## SrAl2PbO6 [P4/mmm]
GGA-PBE results
volume: 11.2 Å³/atom

## thortveitite-type In2Si2O7, pressure: 12 GPa
r²SCAN results
computed band gap: 4.02 eV

## CsCl-type ScRu, pressure: 8 GPa
MACE-MPA-0 (machine-learned potential) results
volume: 15.8 Å³/atom
measured: ScRu (Pm-3m) at ambient pressure: volume = 16.43 Å³/atom (diffraction)

## B4PAsSb2 [Cm]
GGA-PBEsol results
formation energy: 0.14 eV/atom

## alpha-CsPbI3 [Pm-3m]
HSE06@PBE results
computed band gap: 1.72 eV

## CdIn2Se2Te2 [C2], +1.5% [100] uniaxial strain
PBEsol+D3(BJ) results
hole mass (harmonic mean over directions): 0.139 m_e
energy relative to the unstrained cell: 1.682 meV/atom
uniaxial stress, positive in tension: 0.815 GPa

## In3Sb2As [C222]
r2SCAN+D4 results
remark: doubtful: it includes the strain energy of another functional's geometry
formation energy: -0.25 eV/atom

## ordered Sn0.125Ge0.125Si0.75 [P1], ordered, space group P1, 56% unlike pairs
GGA-PBE results
formation energy: 0.09 eV/atom

## ordered Ge0.125Si0.875 [R3m], +1.5% [0001] uniaxial strain
GGA-PBEsol results
mean electron effective mass: 0.27 m_e

## NaCl-type CsI, (001) plane strained biaxially by +3%, remaining dimensions unchanged
PBE+D3(BJ)+SOC results
hole mass (harmonic mean over directions): 1.155 m_e
energy relative to the unstrained cell: 8.222 meV/atom
mean in-plane stress, positive in tension: 0.697 GPa

## ordered AlP0.25As0.75 [I-42m]
GGA-PBE results
formation energy: -0.52 eV/atom

## α-Fe
optB86b-vdW results
bulk modulus: 213 GPa
measured: bulk modulus = 168.3 GPa (isothermal)